Calculated properties

We ran GGA-PBE on KMgAs (No. 194) and found that its net spin moment is 0.0 μB/atom.
When Cs₂PbNiCl₆ (No. 225) is calculated with r2SCAN+rVV10, the maximum local moment m_max is 1.57 μ_B, the magnetization is 0.00 T and the min(E_non-FM) − E_FM is -26 meV per magnetic atom.
We ran HSE on TlCu₃S₂ (No. 164) and found that its average volume per atom is 25 Å³/atom.
As measured, MnGeO3 (Pbca) has a volume of 12.07 Å³/atom (diffraction). We ran r2SCAN+rVV10 on ilmenite-type manganese metagermanate and found that its average volume per atom is 10 Å³/atom.
We ran r²SCAN on ScIn7 (P4/mmm) and found that its volumetric mass density is 7.17 g/cc, its cohesive energy is 2.75 eV per atom and its Fermi-level density of states is 0.52 per eV per atom.
When NaCaP (No. 216) is calculated with r2SCANh, the average volume per atom is 26 Å³/atom.
When Na₂MnF₄ (No. 1) (transition: Curie) is calculated with r2SCAN fit to orders, Monte Carlo, the T_C (energy-mapping method) is 40 K.
When ZnSb₆O₁₃ (No. 146) is calculated with r²SCAN, the calculated E_g (direct) is 2.40 eV.
Measurements on RbClO4 (Pnma) find a formation enthalpy of -103.87 kcal/mol, or -0.75071 eV/atom (298 K). We ran HSE on rubidium perchlorate (No. 141) and found that its formation energy from the elements is -0.6 eV per atom.
We ran r²SCAN on V₅OsBeSi (No. 25) and found that its maximum local moment m_max is 0.12 μ_B, its magnetization is 0.06 T, its magnitude of the spin polarization at the Fermi level is 18 % and its min(E_non-FM) − E_FM is 1 meV per magnetic atom.
We ran GGA-PBE on Ag3TaSe4 (I-42m) and found that its formation energy from the elements is -0.3 eV per atom.
Measurements on SnI2 (C2/m) find a cohesive energy of 2.27 eV per atom (heats of formation). Measurements on SnI2 (monoclinic, C2/m) find a density of 5.29 g/cm³ (293 K). We ran r2SCAN+rVV10 on tin diiodide (No. 62) and found that its volumetric mass density is 5.34 g/cc, its decomposition energy ΔE_d (compound minus competing phases) is 6 meV per atom and its cohesive energy is 2.64 eV per atom.
We ran r²SCAN on Li₅Pd₆Pb₆ (No. 148) and found that its volumetric mass density is 9.75 g/cc, its cohesive energy is 3.29 eV per atom and its Fermi-level density of states is 0.31 per eV per atom.
When YCuTe₂ (No. 160) is calculated with r²SCAN, the calculated E_g (direct) is 1.31 eV.
When Na3CuFe2O6 (C2/m) is calculated with r2SCAN+U, the ferromagnetic stabilization energy at fixed geometry is -7.1 meV per magnetic atom, the change in ferromagnetic stabilization energy per 1% increase in volume is 0.21 meV per magnetic atom, the ratio of local moment magnitudes in the ferromagnetic state to those in the antiferromagnetic state is 1.00, the (V_↑↑ − V_↑↓)/V_↑↓ is 0.06 %, the absolute change in E_AFM − E_FM at ΔV/V = +1% is 0.21 meV per magnetic atom and the absolute volumetric strain at which the two magnetic states would have equal energy is 28.6 %.
When KMn₂O(BO₃) (No. 5) (start: HSE06) is calculated with spin-polarised G0W0 from HSE06, the onset of empty d states above E_C in HSE06-based G0W0 is 3.05 eV.